Computed values

In₂GaSb₂As in P3m1
functional: HSE
calculated energy band gap: 0.00 eV

rock-salt sodium fluoride
functional: GLLB-SC
calculated energy band gap: 12.49 eV
expt.: band gap 11.5 eV

Cu4Co3Ni in P4/mmm
functional: GGA-PBEsol
calculated energy band gap: 0.00 eV

Co₈CN in Fm3̄m
functional: GGA-PBE
calculated energy band gap: 0.00 eV

La₂FeAlO₆ in P4/mmm, at a pressure of 10 GPa
functional: GGA-PBEsol
calculated energy band gap: 0.00 eV

rock-salt cadmium monosulfide
functional: r²SCAN
calculated energy band gap: 0.73 eV
expt.: CdS (hexagonal (greenockite)): band gap 2.42 eV (direct)

rutile-type manganous fluoride
functional: GGA-PBEsol
calculated energy band gap: 2.04 eV
expt.: band gap 9.0 eV (rutile)

ordered CsBaCl₁.₅I₁.₅ in Pmmm
functional: HSE06@PBE
calculated energy band gap: 4.68 eV

bismuth sulphide, 2D sheet, uniaxial strain εxx = +3%, x ∥ shortest lattice vector
functional: HSE06@PBE
calculated energy band gap: 1.53 eV

ordered Hf₀.₇₅Zr₀.₂₅O₂ in Amm2
functional: GW (G0W0@PBE)
calculated energy band gap: 6.05 eV

β-mercury(II) sulfide, in the unit cell of CdS
functional: HSE03
calculated energy band gap: 0.27 eV
expt.: HgS (F-43m): optical gap 0.54 eV (film, absorption edge from transmission and reflection)

zinc-blende mercury monoxide
functional: HSE
calculated energy band gap: 0.00 eV
expt.: HgO (Pnma): band gap 2.19 eV (photoconductivity)

AgFeGa₄Se₈ in C2
functional: GGA-PBE
calculated energy band gap: 0.00 eV

orthorhombic sodium metatantalate in Pnma, uniaxial strain ∥ [001]: -1%
functional: GGA-PBE
calculated energy band gap: 2.63 eV
expt.: unstrained NaTaO3 (perovskite, Pnma): band gap 4.0 eV (powder, solid-state synthesis at 850 °C)

LuAgS₂ in I4₁/amd, (100)-plane biaxial strain: +1.6%, cell clamped out of plane
functional: HSE06@PBE
calculated energy band gap: 1.79 eV

titanium(IV) oxide in P4₂/nmc, in the unit cell of HfO₂
functional: HSE
calculated energy band gap: 3.17 eV
expt.: unstrained TiO2 (phase not stated): band gap 3.01 eV

Li7Ge2 in Cmmm
functional: rev-vdW-DF2
calculated energy band gap: 0.00 eV

CuAu-ordered Al₀.₅Ga₀.₅As in P4̄m2
functional: PW91
calculated energy band gap: 1.08 eV

magnesium dibromide, 2D sheet
functional: HSE
calculated energy band gap: 6.11 eV

ReSTe in P6̄m2
functional: r2SCAN+D3(BJ)
calculated energy band gap: 0.00 eV

BaNCSCl in P2₁/m, uniaxial strain ∥ [010]: -1.5%
functional: HSE06@PBE
calculated energy band gap: 5.31 eV

Sb2AlP3 in P-3m1
functional: GGA-PBE
calculated energy band gap: 0.00 eV

Ca₂OCl₂ in Cmmm
functional: HSE06@PBE
calculated energy band gap: 5.55 eV

ordered K₀.₅Na₀.₅TaO₃ in P4/mmm, -2.4% isotropic strain within the (110) plane
functional: PBE0@PBE
calculated energy band gap: 4.60 eV